Relaxed structures from a DFT study of W on Al's site in LaAlO3 (R-3c)

They can include metastable forms and reference structures, such as a clean host or a free molecule. Learned potentials proposed many of the starting structures, and made any amorphous part.

A periodic cell (Al39La40O120W, charge +1, atomic moments summing to 1.9 μB), relaxed in r2SCAN:
200
Lattice="-2.6844 -4.6495 13.1107 8.0532 7.7492 8.7405 -13.4219 1.5498 4.3702" pbc="T T T"
W 0 0 0
La -5.38 0 3.286
O -2.871 -0.013 3.304
La -0.008 0.001 3.336
O -1.268 2.175 3.261
O 1.419 2.489 3.299
Al -8.051 1.553 4.369
Al -2.691 1.55 4.372
O -6.794 0.64 5.468
O -1.419 0.638 5.459
O -9.484 0.909 5.452
O -4.11 0.93 5.473
O 1.259 0.91 5.46
O -7.904 3.101 5.467
La -5.372 3.104 5.465
O -2.519 3.104 5.453
La -0.004 3.102 5.468
O 2.851 3.094 5.469
Al -5.367 0.004 6.556
Al -0.002 0 6.563
Al -2.685 4.649 6.556
Al 2.677 4.641 6.553
O -6.625 -0.918 7.649
O -1.264 -0.914 7.648
O -3.939 -0.633 7.638
O -0.16 1.548 7.649
O -10.921 1.553 7.626
La -2.685 1.554 7.643
O -9.323 3.738 7.638
O -3.951 3.729 7.631
O 1.414 3.738 7.641
La 5.31 6.169 7.63
O -9.302 -0.622 7.658
O -5.535 1.549 7.653
La -8.045 1.552 7.651
O -6.636 4.012 7.652
O -1.267 4.009 7.65
O 4.098 4.007 7.651
Al -8.053 -1.55 8.741
Al -2.687 -1.545 8.741
Al -10.743 3.102 8.739
Al -5.366 3.099 8.735
Al 0.001 3.099 8.738
O -1.427 -2.464 9.841
O -4.125 -2.167 9.819
O -13.266 0.006 9.825
La -10.738 -0.003 9.838
O -7.885 -0.004 9.84
La -5.377 0.011 9.823
O -2.527 0.006 9.835
La 0.003 0.014 9.828
O -9.476 2.179 9.817
O -4.099 2.192 9.823
O 1.269 2.192 9.828
O -6.788 2.465 9.841
O -1.414 2.461 9.833
La -8.058 4.639 9.828
O -5.188 4.643 9.816
La -2.675 4.639 9.819
O 0.161 4.647 9.83
La 2.677 4.637 9.833
O -1.417 6.837 9.837
O 3.927 6.827 9.847
O 1.259 7.109 9.825
O 6.566 7.14 9.887
Al -5.397 -3.069 10.909
Al -8.06 1.55 10.927
Al 2.684 1.55 10.926
Al -2.682 1.568 10.918
Al -5.37 6.154 10.903
Al 0.017 6.19 10.917
Al 5.334 6.184 10.951
O -3.982 -3.591 12.025
O -10.901 -1.557 12.026
O -0.172 -1.56 12.036
La -13.418 -1.546 12.01
La -8.073 -1.539 12.012
O -5.571 -1.511 11.998
La -2.679 -1.445 12.002
O -9.326 0.63 12.009
O 1.413 0.631 12.005
O -3.962 0.663 12.011
O -12.003 0.91 12.013
O -6.647 0.933 12.034
O -1.272 0.906 12.02
La -10.744 3.099 12.018
O -8.242 3.09 12.023
La -5.365 3.083 12.009
O -2.833 3.1 12.012
La 0.004 3.096 12.022
O 2.52 3.09 12.028
O -6.64 5.234 11.99
O -1.261 5.297 12.012
O 4.106 5.261 12.019
O -3.942 5.542 12.024
O 1.426 5.553 12.014
O -5.581 7.637 12.009
La -2.611 7.675 11.995
O -0.142 7.745 12.015
Al -10.74 0.005 13.109
Al -5.385 0.016 13.111
Al 0.005 0.011 13.116
Al -8.058 4.638 13.106
Al -2.669 4.634 13.111
Al 2.686 4.644 13.113
La -10.727 -3.1 14.195
O -7.912 -3.096 14.207
La -5.442 -3.025 14.227
O -2.473 -2.987 14.212
O -9.48 -0.904 14.208
O -4.112 -0.892 14.198
O -12.16 -0.612 14.203
O -6.793 -0.648 14.209
O -1.414 -0.584 14.232
O -5.221 1.549 14.209
O -10.574 1.559 14.194
La -8.057 1.553 14.202
La -2.69 1.567 14.212
O 0.188 1.56 14.199
La 2.69 1.55 14.204
O -6.782 3.744 14.202
O -1.407 3.717 14.188
O 3.949 3.739 14.208
O -9.467 4.018 14.217
O -4.092 3.987 14.211
O 1.273 4.019 14.213
La -5.375 6.095 14.218
O -7.882 6.209 14.186
O -2.482 6.16 14.224
La 0.019 6.189 14.211
O 2.848 6.206 14.196
La 5.365 6.196 14.211
O -4.071 8.24 14.197
Al -13.388 -1.534 15.271
Al -8.07 -1.541 15.305
Al -2.684 -1.504 15.318
Al -5.372 3.081 15.304
Al 0.007 3.099 15.295
Al -2.657 7.718 15.313
O -14.619 -2.491 16.334
O -9.312 -2.46 16.397
O -11.981 -2.178 16.375
O -6.636 -2.187 16.385
La -10.731 0.012 16.388
O -8.214 0.002 16.392
La -5.38 0.011 16.401
O -2.865 0.006 16.406
La 0.004 0.01 16.394
O -6.64 2.188 16.389
O -1.266 2.184 16.381
O -9.323 2.457 16.394
O -3.955 2.457 16.399
O 1.422 2.471 16.405
La -8.059 4.635 16.393
O -5.528 4.643 16.387
La -2.676 4.638 16.399
O 5.212 4.644 16.397
O -0.168 4.653 16.382
La 2.685 4.652 16.384
O -3.929 6.816 16.403
O -6.627 7.113 16.38
Al -8.055 1.55 17.483
Al 2.689 1.547 17.483
Al -2.687 1.55 17.486
Al -5.367 6.195 17.48
La -13.363 -1.519 18.591
O -12.152 0.642 18.57
O -6.787 0.641 18.571
O -1.418 0.637 18.57
O -9.468 0.912 18.581
O -4.103 0.92 18.59
O 1.269 0.911 18.583
O -7.895 3.101 18.573
La -5.369 3.097 18.579
O -2.518 3.101 18.568
La -0.007 3.097 18.572
O 2.868 3.097 18.596
O -4.114 5.283 18.584
O 1.248 5.271 18.564
O -6.79 5.564 18.574
O -1.428 5.567 18.573
Al -10.73 0.008 19.669
Al -8.052 4.65 19.659
Al -2.686 4.645 19.666
O -3.944 3.719 20.748
La -8.05 1.547 20.753
O -5.535 1.545 20.768
La -2.68 1.546 20.758
O -0.149 1.548 20.755
O -10.904 1.555 20.752
O -9.313 3.739 20.761
O 1.43 3.741 20.77
O -6.635 4.012 20.762
O -1.259 4.009 20.754
Al -5.363 3.099 21.849
Al -0.003 3.097 21.853
O -9.473 2.161 22.923
La -8.046 4.649 22.885
O -5.182 4.662 22.918
O -6.786 2.475 22.961

A periodic cell (Al39La40O120W, charge -1, atomic moments summing to 1.8 μB), relaxed in r2SCAN:
200
Lattice="-2.6844 -4.6495 13.1107 8.0532 7.7492 8.7405 -13.4219 1.5498 4.3702" pbc="T T T"
W 0 0 0
La -0.002 -0.005 3.104
O -1.264 2.174 3.242
La -5.371 0.003 3.281
O -2.884 -0.021 3.309
O 1.428 2.51 3.305
Al -2.679 1.545 4.36
Al -8.023 1.556 4.369
O -2.511 3.112 5.441
La 0.001 3.077 5.448
La -2.665 -1.543 5.459
O -6.775 0.638 5.47
O -1.428 0.648 5.467
O -9.439 0.907 5.451
O -4.106 0.943 5.476
O 1.27 0.907 5.456
O -7.88 3.103 5.476
La -5.359 3.104 5.468
O 2.85 3.085 5.475
Al -0.001 -0.004 6.528
Al 2.671 4.639 6.55
Al -5.358 0.004 6.557
Al -2.684 4.65 6.555
O -3.93 -0.62 7.636
La -2.675 1.548 7.636
O -0.155 1.549 7.64
O -10.902 1.561 7.606
La -8.047 1.561 7.649
O -9.311 3.747 7.649
O -3.945 3.72 7.628
O 1.409 3.736 7.64
O -1.27 4.008 7.649
O -6.615 -0.925 7.651
O -1.256 -0.909 7.655
O -9.287 -0.606 7.667
O -5.539 1.551 7.657
O -6.628 4.026 7.661
O 4.084 4.004 7.654
La 5.312 6.182 7.671
Al -8.053 -1.55 8.741
Al -2.686 -1.55 8.746
Al -10.747 3.097 8.727
Al -5.363 3.103 8.736
Al -0.004 3.098 8.732
O -4.144 -2.157 9.803
O -13.276 -0.012 9.832
La -10.768 0.005 9.822
O -7.869 -0.007 9.848
La -5.37 0.013 9.83
O -2.524 0.009 9.832
La -0.004 0.01 9.824
O -9.476 2.167 9.809
O -4.1 2.192 9.825
O 1.264 2.193 9.828
O -6.79 2.475 9.846
O -1.415 2.46 9.829
La -8.068 4.641 9.835
O -5.172 4.643 9.816
La -2.672 4.647 9.832
O 0.154 4.646 9.828
La 2.667 4.627 9.833
O -1.43 6.83 9.839
O 1.223 7.114 9.808
O 6.407 7.107 9.817
O -1.428 -2.45 9.865
O 3.847 6.796 9.871
Al -5.42 -3.06 10.912
Al -8.064 1.548 10.926
Al 2.684 1.55 10.926
Al -2.681 1.559 10.917
Al -5.38 6.139 10.912
Al 0.005 6.197 10.919
Al 5.311 6.172 10.941
O -4.065 -3.534 12.044
O -10.914 -1.56 12.028
La -8.085 -1.548 12.011
O -5.619 -1.479 11.973
La -2.669 -1.493 12.04
O -0.135 -1.522 12.029
O -9.329 0.619 12.007
O 1.426 0.648 12.008
O -3.96 0.66 12.01
O -12.001 0.915 12.004
O -1.26 0.922 12.019
O -6.653 0.959 12.046
La -10.757 3.092 12.009
O -8.275 3.077 12.025
La -5.362 3.083 12.016
O -2.832 3.096 12.01
La 0.008 3.099 12.021
O 2.524 3.096 12.026
O -6.655 5.179 11.974
O -1.25 5.284 12.015
O 4.114 5.251 12.033
O -3.936 5.53 12.033
O 1.433 5.557 12.007
O -5.643 7.548 12.044
La -2.64 7.71 12.042
O -0.132 7.749 12.014
Al -10.747 0.002 13.104
Al -5.391 0.019 13.106
Al 0.02 0.026 13.116
Al -8.073 4.623 13.105
Al -2.662 4.631 13.116
Al 2.693 4.647 13.118
O -7.921 -3.099 14.208
La -5.413 -3.061 14.179
O -2.411 -2.898 14.177
O -9.486 -0.907 14.215
O -4.116 -0.881 14.188
O -12.168 -0.601 14.189
O -6.803 -0.634 14.206
O -1.399 -0.529 14.247
O -10.578 1.553 14.196
La -8.062 1.551 14.2
O -5.221 1.553 14.211
La -2.691 1.567 14.206
O 0.222 1.572 14.196
La 2.704 1.557 14.213
O -6.794 3.728 14.203
O -1.4 3.691 14.175
O 3.948 3.735 14.218
O -9.479 4.002 14.214
O -4.093 3.99 14.211
O 1.276 4.03 14.214
La -5.384 6.142 14.181
O -2.435 6.129 14.249
O -7.918 6.171 14.193
La 0.032 6.198 14.21
O 2.861 6.21 14.194
O -3.988 8.183 14.177
Al -13.364 -1.523 15.281
Al -8.058 -1.547 15.303
Al -2.674 -1.49 15.31
Al -5.372 3.09 15.304
Al 0.011 3.102 15.296
Al -2.633 7.709 15.309
O -14.46 -2.457 16.404
O -9.276 -2.465 16.414
O -6.623 -2.18 16.382
O -11.9 -2.146 16.351
La -10.72 0.022 16.389
O -8.207 0.003 16.394
La -5.38 0.003 16.388
O -2.881 0.007 16.405
La 0.014 0.008 16.387
O -6.638 2.19 16.393
O -1.263 2.175 16.376
O -9.318 2.457 16.394
O -3.953 2.458 16.397
O 1.422 2.482 16.412
La -8.049 4.64 16.397
O -5.529 4.64 16.39
La -2.683 4.636 16.392
La 2.714 4.645 16.401
O -0.185 4.657 16.373
O 5.223 4.662 16.389
O -3.91 6.806 16.418
O -6.625 7.1 16.357
Al -2.69 1.546 17.485
Al -8.049 1.551 17.489
Al 2.694 1.552 17.495
Al -5.367 6.199 17.476
La -13.366 -1.532 18.551
O -12.137 0.646 18.567
O -6.783 0.642 18.573
O -1.424 0.624 18.561
O -9.462 0.914 18.582
O -4.108 0.93 18.593
O 1.258 0.903 18.572
O -7.898 3.101 18.581
La -5.376 3.101 18.586
O -2.514 3.098 18.565
La -0.006 3.089 18.573
O 2.849 3.089 18.615
O -4.123 5.27 18.586
O 1.233 5.256 18.554
O -6.797 5.558 18.567
O -1.439 5.575 18.57
Al -10.725 0.01 19.672
Al -2.696 4.646 19.665
Al -8.052 4.653 19.694
O -0.173 1.547 20.746
O -10.903 1.565 20.746
O -3.947 3.707 20.746
O -5.543 1.538 20.781
La -2.694 1.547 20.753
La -8.055 1.574 20.774
O -9.323 3.742 20.766
O 1.386 3.743 20.77
O -6.625 4.001 20.755
O -1.278 4.011 20.752
La -5.389 6.192 20.763
Al -5.374 3.104 21.861
Al -0.03 3.094 21.853
O -9.481 2.139 22.917
La -2.68 4.648 22.941
O -5.169 4.671 22.913
O -6.789 2.475 22.979
La -8.052 4.655 23.118

A periodic cell (Al39La40O120W, charge -2, atomic moments summing to 0.9 μB), relaxed in r2SCAN:
200
Lattice="-2.6844 -4.6495 13.1107 8.0532 7.7492 8.7405 -13.4219 1.5498 4.3702" pbc="T T T"
La 0.001 0.002 3.043
O -1.271 2.171 3.232
La -5.374 0.003 3.28
O -2.892 -0.018 3.309
O 1.42 2.502 3.311
Al -2.674 1.546 4.362
Al -7.997 1.557 4.369
O -2.504 3.12 5.434
La 0.003 3.073 5.445
La -2.661 -1.537 5.455
O -6.734 0.65 5.453
O -1.42 0.654 5.466
O -9.361 0.89 5.487
O -4.082 0.941 5.499
O 1.282 0.907 5.468
O -7.866 3.11 5.474
La -5.352 3.106 5.468
O 2.848 3.089 5.472
Al -0.001 -0.004 6.526
Al 2.669 4.643 6.548
Al -5.352 0.003 6.56
O -6.634 -0.921 7.627
La -2.679 1.543 7.645
O -0.162 1.547 7.643
O -10.888 1.562 7.614
O -9.309 3.749 7.65
O -3.948 3.712 7.617
O 1.401 3.732 7.632
O -1.264 -0.912 7.653
O -9.305 -0.617 7.686
O -3.95 -0.636 7.66
O -5.541 1.548 7.665
La -8.042 1.565 7.651
O -6.63 4.026 7.662
O -1.278 4.004 7.653
O 4.075 4.007 7.655
La 5.304 6.235 7.681
Al -8.057 -1.546 8.738
Al -10.744 3.099 8.727
Al -5.363 3.106 8.737
Al -0.007 3.096 8.733
Al -2.686 -1.56 8.761
O -4.123 -2.184 9.845
O -13.276 -0.01 9.83
La -10.775 0.012 9.819
O -7.862 0 9.842
La -5.363 0.012 9.843
O -2.526 0.007 9.826
La -0.016 0.004 9.838
O -9.468 2.173 9.807
O -4.094 2.2 9.823
O 1.266 2.195 9.824
O -1.413 2.456 9.837
La -2.674 4.647 9.837
O 0.155 4.645 9.824
La 2.669 4.631 9.827
La -8.071 4.651 9.838
O -5.169 4.651 9.803
O -1.418 6.835 9.824
O 1.222 7.108 9.814
O 6.369 7.127 9.79
O -1.418 -2.458 9.878
O -6.783 2.483 9.857
O 3.834 6.811 9.86
Al -5.458 -3.062 10.913
Al -2.685 1.543 10.924
Al -8.066 1.552 10.926
Al 2.682 1.553 10.924
Al -5.382 6.137 10.906
Al 0.007 6.194 10.917
Al 5.304 6.181 10.931
O -10.929 -1.558 12.029
La -8.104 -1.552 12.012
O -5.643 -1.477 11.973
O -0.12 -1.531 12.039
O -9.341 0.619 11.995
O 1.42 0.648 11.999
O -3.982 0.659 11.996
O -12.01 0.915 12.01
O -1.261 0.913 12.02
La -10.759 3.093 12.009
O -8.285 3.078 12.031
La -5.36 3.091 12.021
O -2.83 3.085 12.018
La 0.004 3.094 12.022
O 2.519 3.095 12.029
O -6.663 5.17 11.953
O -1.253 5.282 12.004
O 4.107 5.256 12.019
O -3.941 5.51 12.028
O 1.43 5.551 12.011
La -2.628 7.713 12.038
O -0.113 7.744 12.016
O -4.23 -3.623 12.114
La -2.692 -1.582 12.079
O -6.669 0.96 12.053
O -5.646 7.522 12.057
W -2.681 -4.634 13.081
Al -10.752 0.007 13.102
Al -5.398 0.023 13.103
Al 0.015 0.017 13.119
Al -8.073 4.637 13.1
Al -2.663 4.629 13.115
Al 2.695 4.649 13.116
La -5.372 6.218 14.146
O -3.885 8.266 14.131
La -10.734 -3.1 14.199
O -7.943 -3.091 14.204
La -5.432 -3.067 14.183
O -2.41 -2.878 14.17
O -9.487 -0.898 14.21
O -4.12 -0.863 14.192
O -12.162 -0.595 14.196
O -6.805 -0.629 14.215
O -10.574 1.561 14.19
La -8.062 1.559 14.196
O -5.229 1.566 14.203
La -2.698 1.558 14.195
O 0.224 1.577 14.187
La 2.701 1.561 14.212
O -6.797 3.739 14.199
O -1.394 3.695 14.167
O 3.955 3.742 14.206
O -9.477 4.009 14.22
O -4.083 3.998 14.221
O 1.283 4.035 14.224
O -2.426 6.136 14.24
O -7.927 6.184 14.184
La 0.042 6.204 14.207
O 2.87 6.212 14.19
O -1.393 -0.519 14.266
Al -13.346 -1.525 15.288
Al -8.062 -1.541 15.304
Al -2.674 -1.486 15.312
Al -5.374 3.107 15.296
Al 0.005 3.103 15.292
Al -2.614 7.718 15.303
O -11.863 -2.147 16.344
O -6.633 7.112 16.349
O -9.267 -2.46 16.411
O -6.633 -2.179 16.396
La -10.721 0.026 16.393
O -8.21 0.009 16.396
La -5.384 0.006 16.383
O -2.89 0.002 16.415
La 0.013 0.004 16.382
O -6.646 2.197 16.383
O -1.277 2.17 16.36
O -9.323 2.46 16.396
O -3.965 2.454 16.396
O 1.406 2.479 16.411
La -8.044 4.649 16.387
O -5.534 4.645 16.394
La -2.697 4.64 16.378
La 2.719 4.639 16.403
O -0.199 4.655 16.375
O 5.219 4.668 16.386
O -3.932 6.832 16.382
O -14.362 -2.49 16.45
Al -2.695 1.548 17.481
Al -8.05 1.558 17.488
Al 2.686 1.557 17.493
Al -5.371 6.212 17.463
La -13.354 -1.572 18.54
O 1.246 5.276 18.525
O -6.779 0.65 18.568
O -1.427 0.629 18.557
O -12.131 0.651 18.568
O -9.458 0.923 18.588
O -4.108 0.94 18.602
O 1.252 0.904 18.571
O -7.897 3.108 18.575
La -5.38 3.109 18.579
O -2.518 3.106 18.551
La -0.016 3.09 18.567
O 2.82 3.093 18.603
O -4.111 5.288 18.562
O -6.793 5.566 18.568
O -1.427 5.575 18.59
Al -10.725 0.012 19.673
Al -5.371 0.003 19.666
Al -2.709 4.649 19.66
Al -8.057 4.658 19.697
O -0.194 1.543 20.747
O -9.347 3.747 20.743
O -3.978 3.71 20.717
O 1.279 3.771 20.718
O -6.637 3.995 20.749
O -5.553 1.532 20.789
O -10.906 1.564 20.75
La -8.061 1.587 20.778
La -2.707 1.55 20.752
O -1.334 4.001 20.771
La -5.399 6.187 20.769
Al -0.06 3.098 21.847
Al -5.383 3.108 21.859
O -9.477 2.152 22.909
O -5.157 4.676 22.904
O -6.78 2.477 22.991
La -8.057 4.661 23.209

A periodic cell (Al39La40O120W, atomic moments summing to 2.8 μB), relaxed in r2SCAN:
200
Lattice="-2.6844 -4.6495 13.1107 8.0532 7.7492 8.7405 -13.4219 1.5498 4.3702" pbc="T T T"
W 0 0 0
La -5.377 0 3.283
O -2.892 -0.023 3.33
La -0.004 -0.001 3.298
O -1.268 2.172 3.267
O 1.424 2.507 3.324
Al -2.691 1.549 4.374
Al -8.041 1.554 4.37
La -2.681 -1.549 5.466
O -6.789 0.639 5.47
O -1.42 0.641 5.465
O -9.469 0.916 5.458
O -4.113 0.947 5.481
O 1.261 0.911 5.465
O -7.889 3.102 5.47
La -5.369 3.105 5.466
O -2.516 3.109 5.451
La -0.002 3.096 5.466
O 2.858 3.09 5.481
Al -5.365 0.006 6.556
Al -0.001 0 6.559
Al -2.685 4.65 6.555
Al 2.678 4.642 6.553
O -1.261 -0.913 7.648
O -3.931 -0.622 7.629
O -10.906 1.557 7.644
La -2.685 1.554 7.643
O -9.319 3.741 7.642
O -3.951 3.727 7.631
O 1.412 3.737 7.641
La 5.323 6.181 7.641
O -6.618 -0.923 7.65
O -9.29 -0.616 7.659
O -5.541 1.549 7.659
O -0.16 1.548 7.651
La -8.047 1.558 7.652
O -6.635 4.021 7.658
O -1.27 4.008 7.653
O 4.094 4.012 7.659
Al -8.053 -1.55 8.74
Al -2.688 -1.543 8.736
Al -10.74 3.104 8.744
Al -5.366 3.101 8.739
Al -0.002 3.099 8.739
O -1.429 -2.457 9.835
O -4.142 -2.155 9.791
O -13.265 0.003 9.83
La -10.742 0 9.837
O -7.878 -0.003 9.842
La -5.373 0.012 9.828
O -2.524 0.005 9.835
La -0.003 0.012 9.831
O -9.473 2.179 9.825
O -4.099 2.188 9.824
O 1.268 2.192 9.828
O -6.788 2.473 9.847
O -1.415 2.462 9.836
La -8.061 4.642 9.833
O -5.176 4.643 9.819
La -2.673 4.646 9.831
O 0.157 4.649 9.829
La 2.674 4.639 9.833
O -1.426 6.834 9.84
O 1.243 7.114 9.82
O 3.896 6.815 9.855
O 6.496 7.147 9.91
Al -5.404 -3.071 10.897
Al -8.058 1.55 10.929
Al -2.684 1.559 10.921
Al 2.685 1.55 10.925
Al -5.375 6.157 10.898
Al 0.006 6.196 10.921
Al 5.328 6.182 10.953
O -3.998 -3.598 11.958
O -10.908 -1.56 12.03
La -8.069 -1.548 12.014
O -5.58 -1.511 11.989
La -2.68 -1.5 12.012
O -0.168 -1.549 12.03
O -9.322 0.623 12.01
O 1.417 0.631 12.002
O -3.956 0.65 12.013
O -12 0.913 12.014
O -6.644 0.939 12.036
O -1.267 0.915 12.02
La -10.743 3.099 12.019
O -8.25 3.086 12.03
La -5.366 3.09 12.017
O -2.842 3.103 12.012
La 0.003 3.099 12.021
O 2.516 3.091 12.027
O -6.645 5.223 11.983
O -1.258 5.287 12.015
O 4.108 5.25 12.018
O -3.945 5.561 12.031
O 1.427 5.556 12.01
O -5.629 7.635 11.962
La -2.644 7.719 12.012
O -0.146 7.747 12.019
Al -10.739 0.004 13.109
Al -5.381 0.008 13.108
Al 0.006 0.011 13.113
Al -8.059 4.638 13.108
Al -2.673 4.642 13.113
Al 2.687 4.646 13.112
O -7.907 -3.097 14.202
La -5.409 -3.07 14.209
O -9.48 -0.907 14.211
O -4.109 -0.91 14.19
O -12.16 -0.601 14.203
O -6.795 -0.638 14.206
O -1.408 -0.573 14.238
O -5.211 1.547 14.209
O -10.569 1.559 14.193
La -8.056 1.551 14.201
La -2.689 1.559 14.204
O 0.196 1.564 14.191
La 2.69 1.551 14.202
O -6.787 3.735 14.201
O -1.41 3.711 14.184
O 3.947 3.737 14.207
O -9.471 4.019 14.219
O -4.098 4 14.208
O 1.269 4.026 14.211
O -7.885 6.198 14.191
La -5.373 6.15 14.209
O -2.473 6.161 14.232
La 0.017 6.197 14.206
O 2.855 6.21 14.191
O -2.424 -2.985 14.259
O -4.055 8.248 14.263
Al -13.381 -1.533 15.268
Al -8.059 -1.546 15.3
Al -2.678 -1.507 15.323
Al -5.37 3.091 15.3
Al 0.005 3.1 15.292
Al -2.649 7.721 15.324
O -14.549 -2.497 16.311
O -9.296 -2.465 16.401
O -11.949 -2.166 16.366
O -6.627 -2.185 16.381
La -10.727 0.012 16.387
O -8.21 0.001 16.392
La -5.381 0.004 16.39
O -2.877 0.007 16.402
La 0.007 0.007 16.388
O -6.638 2.188 16.385
O -1.266 2.176 16.375
O -9.321 2.458 16.393
O -3.954 2.461 16.397
O 1.419 2.47 16.397
La -8.049 4.638 16.391
O -5.529 4.645 16.387
La -2.681 4.638 16.392
La 2.689 4.648 16.384
O 5.212 4.647 16.391
O -0.175 4.652 16.379
O -3.911 6.805 16.43
O -6.625 7.107 16.387
Al -2.688 1.549 17.482
Al 2.686 1.546 17.477
Al -8.052 1.551 17.482
Al -5.365 6.193 17.485
La -13.376 -1.531 18.58
O -12.148 0.638 18.562
O -6.783 0.642 18.568
O -1.419 0.63 18.563
O -9.466 0.913 18.58
O -4.102 0.923 18.59
O 1.266 0.909 18.579
O -7.893 3.102 18.57
La -5.369 3.096 18.578
O -2.512 3.1 18.562
La -0.005 3.091 18.57
O 2.853 3.093 18.577
O -4.122 5.272 18.592
O 1.237 5.266 18.562
O -6.793 5.563 18.573
O -1.435 5.573 18.571
Al -10.732 0.008 19.667
Al -2.688 4.644 19.665
Al -8.052 4.65 19.662
O -10.912 1.559 20.74
O -3.94 3.703 20.739
O -5.538 1.541 20.77
La -2.685 1.545 20.756
O -0.164 1.547 20.751
La -8.052 1.553 20.755
O -9.315 3.738 20.756
O 1.416 3.734 20.764
O -6.633 4.009 20.757
O -1.264 4.011 20.751
La -5.372 6.199 20.755
Al -5.362 3.1 21.848
Al -0.012 3.095 21.851
O -9.477 2.143 22.897
La -2.675 4.648 22.937
La -8.051 4.653 22.923
O -5.162 4.673 22.892
O -6.786 2.478 22.954
